DFT-PBEsol run on rhombohedral perovskite KNbO3, at p = 2 GPa finished: modulus of rigidity (Hill average) = 52.30 GPa, aggregate Young's modulus Y (VRH) = 140.5 GPa, C11 = 258.8 GPa, C12 = 109.7 GPa, C13 = 88.25 GPa
MACE-MPA-0 (machine-learned potential) run on CoNi2Cu2 (space group R3m) finished: modulus of rigidity (Hill average) = 76.49 GPa, aggregate Young's modulus Y (VRH) = 199.3 GPa, C11 = 299.5 GPa, C12 = 121.8 GPa, C13 = 88.00 GPa, C33 = 322.4 GPa
DFT-PBE run on trigonal ScIn3O6 (space group P-3m1) finished: modulus of rigidity (Hill average) = 49.91 GPa, aggregate Young's modulus Y (VRH) = 134.4 GPa, C11 = 229.0 GPa, C12 = 155.1 GPa, C13 = 92.26 GPa
PET-OMat-S (machine-learned potential) run on tetragonal Ca2MnZnO6 (space group P4/mmm) finished: modulus of rigidity (Hill average) = 47.21 GPa, aggregate Young's modulus Y (VRH) = 125.4 GPa, C11 = 247.9 GPa, C12 = 66.77 GPa, C13 = 73.23 GPa, C33 = 180.9 GPa
optB88-vdW run on hexagonal BP (space group P63/mmc) finished: modulus of rigidity (Hill average) = 47.47 GPa, aggregate Young's modulus Y (VRH) = 116.5 GPa, C11 = 399.1 GPa, C12 = 102.8 GPa, C13 = 0.01 GPa, C33 = 30.80 GPa [expt.: BP (F-43m): shear modulus 136 GPa, Young's modulus 324 GPa]
PET-OMat-S (machine-learned potential) run on tetragonal Mn2Co5Pt (space group P4/mmm) finished: modulus of rigidity (Hill average) = 118.7 GPa, aggregate Young's modulus Y (VRH) = 284.4 GPa, C11 = 368.9 GPa, C12 = 26.44 GPa, C13 = 101.7 GPa, C33 = 225.7 GPa
MACE-MPA-0 (machine-learned potential) run on tetragonal SrAl2SnO6 (space group P4/mmm) finished: modulus of rigidity (Hill average) = 50.60 GPa, aggregate Young's modulus Y (VRH) = 137.8 GPa, C11 = 218.3 GPa, C12 = 156.9 GPa, C13 = 112.4 GPa, C33 = 290.1 GPa
SevenNet-0 (machine-learned potential) run on NaZnSn (space group P63/mmc) (remark: doubtful: it relaxed to a cell whose proportions differ from the given one's by over 8%) finished: modulus of rigidity (Hill average) = 12.77 GPa, aggregate Young's modulus Y (VRH) = 33.37 GPa, C11 = 69.42 GPa, C12 = 31.38 GPa, C13 = 25.30 GPa, C33 = 21.86 GPa
PET-OMat-S (machine-learned potential) run on tetragonal Ca2MgNiO6 (space group P4/mmm) finished: modulus of rigidity (Hill average) = 19.57 GPa, aggregate Young's modulus Y (VRH) = 55.24 GPa, C11 = 201.0 GPa, C12 = 59.51 GPa, C13 = 53.92 GPa, C33 = 198.3 GPa
MACE-MPA-0 (machine-learned potential) run on Pd8In3Sb (space group P-6m2) finished: modulus of rigidity (Hill average) = 21.84 GPa, aggregate Young's modulus Y (VRH) = 61.80 GPa, C11 = 174.3 GPa, C12 = 137.6 GPa, C13 = 69.13 GPa, C33 = 192.0 GPa
MACE-MPA-0 (machine-learned potential) run on monoclinic MgCdZn2S4 (space group Cm) finished: modulus of rigidity (Hill average) = 23.26 GPa, aggregate Young's modulus Y (VRH) = 61.91 GPa
MACE-MPA-0 (machine-learned potential) run on PbSrTa2O6 (space group P4/mmm) (remark: doubtful: the cell is unstable against strain in DFT) finished: modulus of rigidity (Hill average) = 67.57 GPa, aggregate Young's modulus Y (VRH) = 180.0 GPa, C11 = 320.0 GPa, C12 = 108.2 GPa, C13 = 107.7 GPa, C33 = 323.4 GPa
PET-MAD-S 1.6 (machine-learned potential) run on rhombohedral MgIn2As2 (space group R-3m) finished: modulus of rigidity (Hill average) = 25.60 GPa, aggregate Young's modulus Y (VRH) = 66.52 GPa, C11 = 91.65 GPa, C12 = 35.12 GPa, C13 = 34.01 GPa, C33 = 108.6 GPa
PET-MAD-S 1.6 (machine-learned potential) run on trigonal PbGeC2 (space group P3m1) finished: modulus of rigidity (Hill average) = 86.78 GPa, aggregate Young's modulus Y (VRH) = 213.3 GPa, C11 = 251.6 GPa, C12 = 77.63 GPa, C13 = 54.47 GPa, C33 = 306.6 GPa
PET-MAD-S 1.6 (machine-learned potential) run on MgPbZnS3 (space group P3m1) finished: modulus of rigidity (Hill average) = 14.40 GPa, aggregate Young's modulus Y (VRH) = 40.59 GPa, C11 = 99.51 GPa, C12 = 69.17 GPa, C13 = 49.50 GPa, C33 = 140.6 GPa
MACE-MPA-0 (machine-learned potential) run on body-centered cubic Ta finished: modulus of rigidity (Hill average) = 34.27 GPa, aggregate Young's modulus Y (VRH) = 97.33 GPa, C11 = 240.6 GPa, C12 = 184.0 GPa, C44 = 38.95 GPa [expt.: shear modulus 70 GPa, Young's modulus 186 GPa (body-centered cubic, 298 K), C11 260.9 GPa (single crystal, 300 K, adiabatic), C12 157.4 GPa (single crystal, 300 K), C44 82.5 GPa (bcc, 298 K)]